Within PET-MAD-S 1.6 (machine-learned potential), chalcopyrite ZnGeAs2 is found to have a volume of 22.6 Å³ per atom. As measured, ZnGeAs2 (I-42d) has a volume of 22.40 Å³/atom (diffraction).
Within PET-OMat-S+D3(BJ) (machine-learned potential), ordered In0.25Ga0.625Al0.125N (Cm, no. 8) (+4.5% biaxial strain in the (100) plane) is found to have a volume of 13.1 Å³ per atom.
ordered CdS0.75Te0.25 (P3m1, no. 156) (-1.2% biaxial strain in the (0001) plane) was studied in PET-MAD-S 1.6 (machine-learned potential), where its volume equals 27.2 Å³ per atom.
Within r2SCAN, Ta5Nb (P2/m, no. 10) (+1% biaxial strain in the (001) plane) is found to have a volume of 18.3 Å³ per atom.
CaZnSeTe (R3m, no. 160) (at 1.5 GPa) was studied in PET-MAD-S 1.6 (machine-learned potential), where its volume equals 24.5 Å³ per atom.
ordered Cd0.25Zn0.75Se0.5Te0.5 (Pm, no. 6) (+1.2% biaxial strain in the (001) plane) was studied in r2SCAN, where its volume equals 27.4 Å³ per atom.
Within PBEsol, CO2 (Pccn, no. 56) is found to have a volume of 8.0 Å³ per atom. Measurements on CO2 (Pa-3) find a volume of 14.82 Å³/atom (150 K, diffraction).
HfZrSe4 (Cmmm) was studied in PET-OMAD-S (machine-learned potential), where its volume equals 25.5 Å³ per atom.
Within PBEsol, Fe2PtCo (Pmmm, no. 47) is found to have a volume of 12.3 Å³ per atom.
ordered InP0.5As0.5 (Pm, no. 6) (Pm order with 44% unlike pairs) was studied in GFN1-xTB (tight binding), where its volume equals 27.3 Å³ per atom.
Within MACE-MPA-0 (machine-learned potential), AlN (+1% biaxial strain in the (0001) plane) is found to have a volume of 10.8 Å³ per atom. When unstrained AlN (P63mc) is measured, the volume is 10.43 Å³/atom (diffraction).
Al3AsSb2 (P3m1, no. 156) was studied in PET-OMAD-S (machine-learned potential), where its volume equals 27.0 Å³ per atom.
ordered HgSe0.5Te0.5 (R3m, no. 160) (at 1.5 GPa) was studied in PBEsol, where its volume equals 30.8 Å³ per atom.
BaZrAl4Ge4 (P2/m, no. 10) (-0.5% biaxial strain in the (001) plane) was studied in PET-OMAD-S (machine-learned potential), where its volume equals 21.1 Å³ per atom.
ordered HgSe0.25Te0.5S0.25 (Aem2, no. 39) was studied in PBEsol, where its volume equals 30.7 Å³ per atom.
InSe (Pnnm, no. 58) (started as Pnnm) was studied in LDA, where its volume equals 24.7 Å³ per atom.
Within rev-vdW-DF2, Si3C2Ge (P3m1) (at 4.5 GPa) is found to have a volume of 13.2 Å³ per atom.
Within PET-MAD-S 1.6 (machine-learned potential), ordered Ta0.5Nb0.5VO5 (Pm, no. 6) (remark: doubtful: it relaxed to a cell whose proportions differ from the given one's by over 8%) is found to have a volume of 15.6 Å³ per atom.
Within PBE+D3(BJ), delta-MoN (P63mc, no. 186) is found to have a volume of 9.9 Å³ per atom. In experiments on it, the volume is 10.01 Å³/atom (diffraction).
Within SevenNet-l3i5 (machine-learned potential), AuLi2AsSe4 (P-42m, no. 111) is found to have a volume of 25.2 Å³ per atom.
Within PBE, BAlNSb (R3m, no. 160) (at 4 GPa) is found to have a volume of 13.6 Å³ per atom.
In4GaAlAs6 (Cm) (at 3 GPa) was studied in LDA, where its volume equals 24.6 Å³ per atom.
ordered Ga0.2Al0.8As (R3m, no. 160) (+1.2% uniaxial strain along [0001]) was studied in PBEsol, where its volume equals 23.0 Å³ per atom.
Within PET-MAD-S 1.6 (machine-learned potential), Cs2SiS4 (C2/m, no. 12) is found to have a volume of 32.2 Å³ per atom.